Computed values

DFT-LDA run on delta-TaN (remark: doubtful) finished: electronic DOS in a window of about ±0.2 eV centered on the Fermi energy = 0.381 states/eV per atom
rVV10 run on Ge2 In2 O5 [P-3m1] finished: lowest zone-center optical phonon frequency (negative if imaginary) = -183.5 cm^-1
GGA-PBE run on Bi2 Ge1 O6 Zn1 [R3], constrained to the ZnBi2SnO6 lattice (remark: doubtful) finished: m_h* (harmonic average over directions) = 2.797 m₀
HSE06@PBE run on ordered In0.5Al0.5N [P3m1], sheared by +3.6% between the [1-100] and [0001] axes finished: theoretical min. direct gap = 1.223 eV; vs experiment: In0.5Al0.5N (alloy, wurtzite, P63mc): optical gap 2.56 eV (film, sputtered on sapphire, degenerate n-type 10^20-10^21 cm-3, Burstein-Moss shifted)
PW91 run on A15 Mo3Ga, under biaxial strain of +2% in the (001) plane finished: electronic DOS in a window of about ±0.2 eV centered on the Fermi energy = 0.493 states/eV per atom
GGA-PBE run on ordered Hf0.5Zr0.5O2 [C2/m], under biaxial strain of -1% in the (010) plane finished: m_h* (harmonic average over directions) = 0.711 m₀, strain energy per atom = 2.919 meV atom⁻¹, ⟨σ_∥⟩ (tension positive) = -4.148 GPa
GGA-PBE run on Ca2 F1 P1 [R-3m] finished: cell parameter a = 4.077 Å, lattice parameter c = 17.92 Å, crystallographic density D_x = 2.514 g/cm^3, average nearest-neighbor distance ⟨d_NN⟩ = 2.783 Å
GGA-PBEsol run on hcp Al (remark: without LO-TO splitting) finished: top zone-centre optical mode = 320 cm^-1
PBE+D3(BJ) run on S1 Te1 Ti1 [R3m], 2 GPa finished: electronic DOS in a window of about ±0.2 eV centered on the Fermi energy = 0.580 states/eV per atom, mean Fermi speed = 1.704 10⁵ m/s
PET-OMat-S (machine-learned potential) run on Al3 As2 Ga3 Sb4 [Cm], under biaxial strain of -1.6% in the (100) plane finished: strain energy per atom = 4.803 meV atom⁻¹, ⟨σ_∥⟩ (tension positive) = -1.780 GPa
GGA-PBEsol run on Mn2As [P4/nmm], no spin finished: average volume per atom = 12.1 Å3/atom; vs experiment: Mn2As (P4/nmm): volume 14.86 Å³/atom (diffraction)
GGA-PBE run on Ba1 O4 Ru1 Sr1 [I4mm] (remark: doubtful) finished: maximum local spin moment = 0.432 μ_B
rSCAN run on wurtzite MgTe, +1.5% (0001) biaxial strain, out-of-plane dimension fixed finished: CBM effective mass = 0.19 m₀
WC run on Al2 Ga1 N3 [Cmc21], under biaxial strain of -2.4% in the (001) plane finished: theoretical energy gap = 3.49 eV; vs experiment: Al2 Ga1 N3 (alloy, P63mc): band gap 4.87 eV (film, optical transmittance and reflectance)
CHGNet 0.3.0 (machine-learned potential) run on S1 Se1 W1, 2D form, -1.5% equibiaxial in-plane strain finished: strain energy per atom = 5.727 meV atom⁻¹, avg. in-plane σ_2D (tension > 0) = -1.926 N/m
r²SCAN run on zinc blende BSb (remark: doubtful: the k-points may have missed a band edge, or a crossing of bands) finished: CBM effective mass = 0.33 m₀